Calculated properties

orthorhombic Sc₂AlN₃ (scandium aluminum nitride) in Immm, #71, +1.5% biaxial strain in the (001) plane; PBEsol; calculated lowest direct bandgap 1.588 eV
cubic Li₂CuSb (lithium copper antimonide) in F-43m, #216, +1% biaxial strain in the (001) plane; revPBE; elastic strain energy 0.555 meV/atom; average of the two in-plane principal stresses (tension taken as positive) 0.581 GPa
RhCo in P3m1; PBEsol; unit-cell parameter a 2.614 Å; lattice parameter c 33.05 Å; mass density 11.00 g/cm³; ⟨d_NN⟩ 2.522 Å
orthorhombic CoCu₃ intermetallic in Cmmm, #65, -1.5% biaxial strain in the (001) plane; PBEsol; magnetization M 0.3 μB per atom
R8 Sn; LDA; DOS near E_F (about ±0.2 eV) 0.219 states/eV per atom
orthorhombic LiCrTiO₄ (lithium chromium titanium oxide) in Imma, #74; PBEsol (remark: doubtful); effective mass of electrons 2.23 m_e
rhombohedral PbBi₂SnO₆ (lead bismuth tin oxide) in R32, #155, at 2.5 GPa; PBEsol; cell volume per atom 16 Å³ per atom
monoclinic Ni₂Pd₂GeSi₃ in Pm, #6, -1.5% biaxial strain in the (001) plane, other dimensions held; PBE; ⟨d_NN⟩ 2.341 Å; shortest Ge–neighbor distance in the first coordination shell 2.400 Å; longest Ge–X distance (X = first-shell neighbor) 2.649 Å
GaAs (gallium arsenide), -3% biaxial strain in the (001) plane, other dimensions held; LDA; effective mass of electrons 0.05 m_e [experiment: unstrained GaAs (F-43m): electron mass 0.07 m_e (300 K)]
orthorhombic BaSrRu₂O₆ (barium strontium ruthenium oxide) in Imm2, #44; SevenNet-0 (machine-learned potential); G_Hill 33.70 GPa; Young's modulus E in the Hill approximation 93.75 GPa
rhombohedral GaBAsSb in R3m, #160; rev-vdW-DF2; cell volume per atom 20 Å³ per atom
rhombohedral Co₃In₂Te₂ (cobalt indium telluride) in R-3m, #166, spins ferromagnetic; BLYP; DOS near E_F (about ±0.4 eV) 0.952 states/eV per atom; spin polarization near the Fermi level -41.59 %; largest single-site spin moment (m_max) 0.754 Bohr magnetons
orthorhombic Sr₂LaNbO₆ (strontium lanthanum niobium oxide) in Pmm2, #25; PBEsol; cell volume per atom 17 Å³ per atom
orthorhombic GaAlB₂N₄ in Amm2, #38, +1% uniaxial strain along [001]; HSE06@PBE; calculated lowest direct bandgap 4.609 eV
rhombohedral YSc₂Al₂N₅ (yttrium scandium aluminum nitride) in R3m, #160; r2SCAN; cell volume per atom 11 Å³ per atom
monoclinic Mg₂CdZnO₄ (magnesium cadmium zinc oxide) in Cm, #8; PBE; formation energy from the elements -1.9 eV per atom
face-centered cubic Ti; PBEsol; cell volume per atom 17 Å³ per atom [experiment: Ti (P63/mmc): volume 17.66 Å³/atom (diffraction)]
rhombohedral Hg₂PCl in R3m, #160; PBE; cell volume per atom 30 Å³ per atom
trigonal NbTa₃C₂N₂ in P3m1, #156, -1% uniaxial strain along [0001]; PBE; unit-cell parameter a 3.283 Å; lattice parameter c 11.70 Å; mass density 10.46 g/cm³; ⟨d_NN⟩ 2.040 Å; shortest Ta–neighbor distance in the first coordination shell 2.024 Å; longest Ta–X distance (X = first-shell neighbor) 2.103 Å
Ge7Sn5 in R3; PET-OMat-S (machine-learned potential); wavenumber of the lowest-lying optical phonon at the Brillouin zone centre (negative if imaginary) 39.89 1/cm
Cr₃InO₄Cl₄, 2D sheet, +1.5% biaxial strain in its plane; HSE06 (remark: doubtful); EA 4.0 eV
rhombohedral ordered Ga₀.₅Al₀.₅ in R-3m, #166, +3% biaxial strain in the (10-10) plane, other dimensions held; MACE-MPA-0 (machine-learned potential); elastic strain energy 12.97 meV/atom; average of the two in-plane principal stresses (tension taken as positive) 3.564 GPa
rhombohedral Pb₄AgSe₄S₄ in R3m, #160; PET-OMAD-S (machine-learned potential); bulk modulus 33 GPa
rhombohedral Al₄HfTiC₅ (aluminum hafnium titanium carbide) in R3m, #160; MACE-MPA-0 (machine-learned potential); bulk modulus 204 GPa